Simulation summary

crystal  symmetry  functional  result  measured
AlCdInTe4  I-4  GGA-PBE  volume 35 Å³/atom  -
ordered In0.75Ga0.25P  R3m  LDA  theoretical smallest direct gap 0.380 eV  In0.75Ga0.25P (P63mc): band gap = 1.6 eV (nanostructure, 10 K, photoluminescence assigned to band-to-band emission)